Computed values

1. bismuth magnesium titanate (P21/c): HSE06 calculated least direct gap 3.58 eV, calculated band gap with spin-orbit coupling 2.94 eV
2. 1T-zirconium disulphide: HSE06 calculated least direct gap 2.39 eV, calculated band gap with spin-orbit coupling 1.67 eV [measured: band gap 1.82 eV]
3. Ag2Al2Te3S (C2): HSE06 calculated least direct gap 2.13 eV, calculated band gap with spin-orbit coupling 2.00 eV
4. B3 beryllium selenide: HSE06 calculated least direct gap 5.43 eV, density 4.28 g/cm³, energy above competing phases -939 meV/atom [measured: smallest direct gap 5.5 eV (zincblende, direct gap at zone centre), density 4.315 g/cm³ (sphalerite)]
5. MgBe2Se3 (Cmc21): HSE06 calculated least direct gap 4.44 eV
6. Ge7Si (P-43m): r2SCAN+rVV10 calculated least direct gap 0.81 eV
7. Na2MgBr4 (I4/mmm): HSE06 calculated least direct gap 4.77 eV
8. In5As3Se3 (Cm): HSEsol calculated least direct gap 0.96 eV, density 5.50 g/cm³, energy above competing phases 18 meV/atom
9. BiAsTe3 (Pnma): HSE06 calculated least direct gap 1.13 eV, calculated band gap with spin-orbit coupling 0.45 eV
10. LiAlTiO4 (Imma): HSE06 calculated least direct gap 4.34 eV
11. magnesite (magnesium carbonate): HSE06 calculated least direct gap 7.77 eV, density 3.00 g/cm³, energy above competing phases -124 meV/atom [measured: density 2.96 g/cm³ (hexagonal, 293 K)]
12. Ho6NpO12 (R-3): HSE06 (remark: 4f levels left out) calculated least direct gap 3.84 eV
13. Sc3Ga5O12 (Ia-3d): HSE06 calculated least direct gap 5.45 eV
14. rock salt lead monotelluride (Fm-3m): HSE06 calculated least direct gap 1.16 eV [measured: smallest direct gap 0.32 eV (rocksalt, 300 K)]
15. LaTiSbO6 (P312): HSE06 calculated least direct gap 4.88 eV, calculated band gap with spin-orbit coupling 4.74 eV, density 5.51 g/cm³, energy above competing phases -13 meV/atom
16. SrCoRuO5 (C2/c): r2SCAN+U calculated least direct gap 1.25 eV
17. hexagonal perovskite barium nickel trioxide: HSE06 calculated least direct gap 3.25 eV, calculated band gap with spin-orbit coupling 3.24 eV
18. Y3GaO6 (Cmc21): HSE06 calculated least direct gap 5.54 eV, calculated band gap with spin-orbit coupling 5.42 eV [measured: band gap 5.49 eV (powder, UV-visible absorption)]
19. Zn2SnSiN4 (Pmn21): HSE06 calculated least direct gap 2.59 eV, calculated band gap with spin-orbit coupling 2.59 eV
20. orthorhombic yttrium monoaluminate: r²SCAN calculated least direct gap 6.27 eV
21. Sb2TeS2 (Pnma): HSE06 calculated least direct gap 1.83 eV
22. rankinite (tricalcium disilicate): HSE06 calculated least direct gap 6.17 eV
23. Cd2SnGeN4 (Pmn21): HSE06 calculated least direct gap 0.96 eV
24. CdAl4P4Se (Cm): HSE06 calculated least direct gap 3.01 eV, calculated band gap with spin-orbit coupling 2.48 eV